Calculated properties

Measurements on GaS (β) find a band gap of 2.5 eV (indirect). Calculations on gallium monosulfide (GaS) (space group I4/mmm) with HSE06 yield a theoretical E_gap of 0.7 eV.
With r²SCANh, we obtain for Bi2Ge2O7 (space group Fd-3m) a theoretical E_gap of 3.7 eV.
As measured, unstrained Bi2Se2Te (alloy, R-3m) has a band gap of 0.25 eV (ARPES at 10-80 K). With HSEsol, we obtain for skippenite (Bi2Se2Te) (space group R-3m) (under uniaxial strain of +1.2% in the [0001] direction) a theoretical E_gap of 1.3 eV.
With HSE06, we obtain for CrPd12 (space group Im-3) (remark: not the ground state) a theoretical E_gap of 0.0 eV.
Measurements on MnBiO3 (monoclinic distorted perovskite, C2/c) find a band gap of 0.9 eV (powder, soft X-ray emission and absorption). With WC, we obtain for MnBiO3 (space group Pm-3m) a theoretical E_gap of 0.0 eV.
With rMS-RPBEl, we obtain for Hf2ZrSe5Te (space group P3m1) a theoretical E_gap of 0.0 eV.
Calculations on InAl3PAs3 (space group Pmm2) with GW (G₀W₀@HSE06) yield a theoretical E_gap of 2.1 eV.
In the lab, unstrained ZnSe (zincblende, F-43m) shows a band gap of 2.67 eV. With PBEsol, we obtain for ZnSe (space group P63mc) (-0.8% uniaxial strain along [11-20]) a theoretical E_gap of 1.2 eV.
Calculations on monochlorogermane (GeH3Cl) (space group Cmc21) with HSE06+D3 yield a theoretical E_gap of 6.1 eV.
In the lab, unstrained Hf2Ge (I4/mcm) shows a band gap of 0 eV (metallic, no gap). Calculations on Hf2Ge (space group I4/mcm) (under uniaxial strain of +1.5% in the [001] direction, other dimensions fixed) with HSE06 yield a theoretical E_gap of 0.0 eV.
Experimentally, MnSe0.5Te0.5 (alloy, P63mc) has a band gap of 2.7 eV (film, UV-visible optical transmission). Calculations on ordered MnSe0.5Te0.5 (space group Pmmn) (ε_biax = +2% in the (001) plane) with PBEsol+DMFT (remark: not the ground state) yield a theoretical E_gap of 0.5 eV.
Calculations on In2GeS (space group Pmn21) (at 1.5 GPa) with HSE06 yield a theoretical E_gap of 0.0 eV.
Calculations on YGeTaO6 (space group P-31c) with HSE06 yield a theoretical E_gap of 5.3 eV.
With HSE06, we obtain for CrZn12 (space group Im-3) (on the lattice of CrAl12) a theoretical E_gap of 0.0 eV.
Calculations on C4H10N4O2 (space group P-1) (at 4 GPa) with optB88-vdW yield a theoretical E_gap of 4.9 eV.
In experiments on Cu2HgGeS4 (high-temperature orthorhombic, Pmn21), the band gap is 1.6 eV. With HSE06, we obtain for Cu2HgGeS4 (space group C2) a theoretical E_gap of 1.3 eV.
With PBEsol, we obtain for In5SnSb2AsTe (space group P1) (ε_biax = +2% in the (001) plane) a theoretical E_gap of 0.0 eV.
With HSE06, we obtain for chromium disulfide (CrS2) (space group P-3m1) a theoretical E_gap of 0.0 eV.
Calculations on HfRuI6 (space group P-31m) with B1WC yield a theoretical E_gap of 2.3 eV.
With HSE06, we obtain for PtPd2Ni6 (space group C2/m) a theoretical E_gap of 0.0 eV.
Calculations on lead zirconium oxide (PbZrO3) (space group R-3) with HSE06 (remark: doubtful: it relaxed to a cell whose proportions differ from the given one's by over 8%) yield a theoretical E_gap of 4.0 eV.
With sX-LDA, we obtain for HfNF (space group R-3m) a theoretical E_gap of 3.1 eV.
With SCAN+rVV10, we obtain for magnesium polonide (MgPo) (space group F-43m) a theoretical E_gap of 1.6 eV.
Calculations on ordered Ga0.5In0.5As0.75Sb0.25 (space group P3m1) with HSE06 yield a theoretical E_gap of 0.0 eV.
With MVS, we obtain for Pd3Fe7 (space group C2/m) (in the ferromagnetic phase) a theoretical E_gap of 0.0 eV.
In experiments on BaSe (Fm-3m), the band gap is 3.7 eV. With DD-RSH-CAM, we obtain for barium monoselenide (BaSe) (space group P63mc) a theoretical E_gap of 3.8 eV.
Calculations on Ba2Bi2O7 (space group C2/m) (-3.6% biaxial strain in the (010) plane, other dimensions held) with LDA yield a theoretical E_gap of 1.0 eV.
Calculations on Pt3ZrTeSe7 (space group P3m1) with rev-vdW-DF2 yield a theoretical E_gap of 0.0 eV.
With PBEsol, we obtain for Sc3SbIn2F14 (space group Imm2) (at 15 GPa) a theoretical E_gap of 3.3 eV.
With MN12-SX, we obtain for KNa2YCl6 (space group R3) (ε_biax = -3% in the (0001) plane) a theoretical E_gap of 6.3 eV.
In the lab, ScCuO2 (phase not stated) shows an optical gap of 3.3 eV. Calculations on 2H-ScCuO2 with HSE06 yield a theoretical E_gap of 3.7 eV.
Calculations on P4Se2S3 (space group C2/c) with HSE06+D3(BJ) yield a theoretical E_gap of 1.3 eV.